{"compound": "BaBi2Pb", "space_group": "P4/mmm, no. 123", "method": "BLYP", "lowest q = 0 optical phonon frequency ν_opt (minus sign if imaginary) [1/cm]": -41.48}
{"compound": "ZrTiBr3Cl3", "space_group": "P31m, no. 157", "method": "PBE+D3(BJ)", "DOS near EF (about ±0.2 eV) [states/eV per atom]": 0.537, "near-EF spin polarization [%]": 80.27, "largest on-site spin moment [μB]": 0.322}
{"compound": "PbMgSSe", "space_group": "Pmm2, no. 25", "method": "HSE06@PBE", "calculated band gap [eV]": 0.66}
{"compound": "Ga2AlAs3", "space_group": "Imm2", "system": "+1.6% uniaxial strain along [010], other dimensions held", "method": "GLLB-SC", "calculated band gap [eV]": 1.19}
{"compound": "Li2NbBiO6", "space_group": "R3, no. 146", "system": "+2% uniaxial strain along [0001]", "method": "MACE-MPA-0 (machine-learned potential)", "mean atomic volume [A^3/atom]": 12.6}
{"compound": "8H-zinc sulfide", "system": "-2% biaxial strain in the (0001) plane", "method": "SevenNet-l3i5 (machine-learned potential)", "mean atomic volume [A^3/atom]": 19.7, "experiment": "unstrained ZnS (8-layer polytype, P63mc): volume 19.71 Å³/atom (diffraction)"}
{"compound": "NaLiAg2In4S8", "space_group": "C2, no. 5", "system": "+1.5% biaxial strain in the (001) plane", "method": "PBE", "calculated Eg (direct) [eV]": 1.190}
{"compound": "alpha-sodium hydroxide", "space_group": "Cmcm, no. 63", "method": "PBE", "electron band mass [m_0]": 0.49}
{"compound": "Mg4VN4", "space_group": "P-43m, no. 215", "system": "+2.4% biaxial strain in the (001) plane, other dimensions held", "method": "MACE-MPA-0 (machine-learned potential)", "elastic strain energy [meV/atom]": 13.27, "average in-plane stress (σxx + σyy)/2 (tensile > 0) [GPa]": 6.854}
{"compound": "klockmannite copper(II) selenide", "system": "+2% uniaxial strain along [0001]", "method": "PBEsol", "mean atomic volume [A^3/atom]": 19.8, "experiment": "unstrained CuSe (P63/mmc): volume 19.31 Å³/atom (diffraction)"}
{"compound": "CdZnS2", "space_group": "P3m1", "system": "+1% biaxial strain in the (0001) plane", "method": "LDA", "mean atomic volume [A^3/atom]": 21.3}
{"compound": "In3NP2", "space_group": "P3m1, no. 156", "method": "PBEsol", "remark": "without LO-TO splitting", "ω_max(Γ) [1/cm]": 489}
{"compound": "NaLiBa2As2", "space_group": "P-62m, no. 189", "method": "PBE", "electron band mass [m_0]": 0.19}
{"compound": "shandite-type Pd3Pb2S2", "system": "+1% uniaxial strain along [11-20]", "method": "PET-MAD-S 1.6 (machine-learned potential)", "mean atomic volume [A^3/atom]": 20.9}
{"compound": "Fe4CdB4Pb", "space_group": "Cmmm", "method": "PBE", "unit cell dimension a [Å]": 2.961, "b-axis length [Å]": 13.12, "c lattice constant [Å]": 5.758, "D_calc [g/cc]": 8.702, "mean nearest-neighbour distance [Å]": 2.108}
{"compound": "fcc nickel", "system": "+2.4% biaxial strain in the (111) plane", "method": "CHGNet 0.3.0 (machine-learned potential)", "elastic strain energy [meV/atom]": 11.68, "average in-plane stress (σxx + σyy)/2 (tensile > 0) [GPa]": 6.990}
{"compound": "Rb2Cr2Ni2O7", "space_group": "P-31m, no. 162", "method": "PBE+U", "unit cell dimension a [Å]": 5.311, "c lattice constant [Å]": 6.967}
{"compound": "Mn3Co5", "space_group": "Im-3m", "method": "PBEsol", "magnetic moment per atom [μB/atom]": 2.10}
{"compound": "GeSn2N4", "space_group": "P21/m, no. 11", "system": "+2% uniaxial strain along [001], other dimensions held", "method": "PBEsol", "elastic strain energy [meV/atom]": 3.454, "uniaxial tensile stress (negative in compression) [GPa]": 3.843}
{"compound": "Ga2AlN3", "space_group": "C2/m, no. 12", "method": "r2SCAN", "mean atomic volume [A^3/atom]": 9.0}
{"compound": "B2 rhodium aluminide", "method": "LAK", "remark": "doubtful", "DOS near EF (about ±0.2 eV) [states/eV per atom]": 0.233, "average Fermi velocity [10⁵ m/s]": 5.419}
{"compound": "Ca2ZnGe3H2", "space_group": "Pm, no. 6", "method": "PBE", "mean atomic volume [A^3/atom]": 17.9}
{"compound": "LuNi2Si2", "space_group": "I4/mmm, no. 139", "system": "on the lattice of ScNi2Si2", "method": "MS2", "DOS near EF (about ±0.2 eV) [states/eV per atom]": 0.666}
{"compound": "TiNbRu2", "space_group": "P4/mmm, no. 123", "system": "+2.4% shear strain between [110] and [001]", "method": "PBE", "mean nearest-neighbour distance [Å]": 2.652, "shortest bond length from Ru to its first coordination sphere [Å]": 2.630, "maximum distance from Ru to its first-shell neighbors [Å]": 3.350}
{"compound": "BiRuFe2O6", "space_group": "R3, no. 146", "method": "SevenNet-l3i5 (machine-learned potential)", "G_Hill [GPa]": 39.48, "E_Hill [GPa]": 108.1, "elastic stiffness c11 [GPa]": 208.5, "elastic stiffness c12 [GPa]": 126.8, "elastic stiffness c13 [GPa]": 105.5, "elastic stiffness c33 [GPa]": 163.2}
{"compound": "SrPbTi2O6", "space_group": "I4mm, no. 107", "system": "+1.5% uniaxial strain along [100]", "method": "HSE06", "calculated Eg (direct) [eV]": 3.544}
{"compound": "Mg2Cd6S3Se5", "space_group": "Cm", "method": "WC", "remark": "doubtful: it includes the strain energy of another functional's geometry", "E_form [eV/atom]": -0.77}
{"compound": "TaWRu2Co2", "space_group": "Imm2", "method": "r2SCAN", "remark": "doubtful: it includes the strain energy of another functional's geometry", "E_form [eV/atom]": 0.06}
{"compound": "chalcopyrite BeSiN2", "space_group": "I-42d", "system": "+1.6% uniaxial strain along [001]", "method": "PBEsol", "calculated Eg (direct) [eV]": 3.510}
{"compound": "IrCo3Si8", "space_group": "R-3m, no. 166", "system": "at 4 GPa", "method": "r2SCAN", "DOS near EF (about ±0.4 eV) [states/eV per atom]": 0.308}
{"compound": "GaAlB2N4", "space_group": "Amm2, no. 38", "method": "SevenNet-l3i5+D3(BJ) (machine-learned potential)", "lowest q = 0 optical phonon frequency ν_opt (minus sign if imaginary) [1/cm]": 184.4}
{"compound": "Ag4GeSe2S2", "space_group": "P-421m, no. 113", "method": "PBEsol", "E_form [eV/atom]": -0.05}